First-principles data

r²SCAN+D3(BJ) gives 1T-NbS2 an a of 3.365 Å, a c-axis lattice parameter of 5.866 Å, a ρ of 4.533 g cm⁻³, a ⟨d_NN⟩ of 2.471 Å, a shortest bond length from Nb to its first coordination sphere of 2.471 Å and a largest Nb–ligand distance in the first coordination shell of 2.471 Å. In the lab, NbS2 (P-3m1) shows a = 3.42, c = 5.938 Å (film, 293 K, synchrotron powder XRD). In the lab, NbS2 (R3m) shows a density of 4.54 g/cm³.

DFT-r2SCAN predicts that the niobium cobalt germanide Nb3Co4Ge4 (space group Immm) has an a of 3.762 Å, a b lattice parameter of 6.470 Å, a c-axis lattice parameter of 12.43 Å, a ρ of 8.837 g cm⁻³ and a ⟨d_NN⟩ of 2.420 Å.

DFT-PBEsol predicts that La4AsTe7 (space group P-4m2) has an a of 4.407 Å, a c-axis lattice parameter of 18.40 Å, a ρ of 7.081 g cm⁻³ and a ⟨d_NN⟩ of 3.200 Å.

HSE06+D3 gives Xe (space group Fm-3m) an a of 6.615 Å, a ρ of 3.012 g cm⁻³, a ⟨d_NN⟩ of 4.678 Å and a shortest interatomic distance involving Xe of 4.678 Å. Measurements on Xe (Fm-3m) find a = 6.35 Å (fcc, below -111.76 C). Measurements on Xe (solid, Fm-3m) find a density of 3.78 g/cm³ (solid, cryogenic).

HSE06+D3 predicts that the hafnium platinum selenide Hf3PtSe8 (space group P1) ((001) biaxial strain, ε = -2%) has an a of 7.189 Å, a b lattice parameter of 7.208 Å, a c-axis lattice parameter of 11.69 Å, a ρ of 7.869 g cm⁻³, a ⟨d_NN⟩ of 2.571 Å and a shortest bond length from Se to its first coordination sphere of 2.509 Å.

DFT-r2SCAN gives the niobium telluride NbTe (space group P6_3/mmc) an a of 4.541 Å, a c-axis lattice parameter of 5.275 Å, a ρ of 7.773 g cm⁻³, a ⟨d_NN⟩ of 2.786 Å, a shortest bond length from Nb to its first coordination sphere of 2.638 Å and a largest Nb–ligand distance in the first coordination shell of 2.935 Å.

DFT-r2SCAN predicts that In2PBi (space group I-42d) has an a of 6.341 Å, a c-axis lattice parameter of 12.50 Å, a ρ of 6.207 g cm⁻³ and a ⟨d_NN⟩ of 2.663 Å.

DFT-HSE06 gives the barium thallium niobium oxide Ba2TlNbO6 (space group R-3) ([0001] axis strained uniaxially by +0.8%) an a of 5.931 Å, a c-axis lattice parameter of 14.61 Å, a ρ of 7.476 g cm⁻³, a ⟨d_NN⟩ of 2.166 Å, a shortest bond length from Nb to its first coordination sphere of 1.980 Å and a largest Nb–ligand distance in the first coordination shell of 1.980 Å.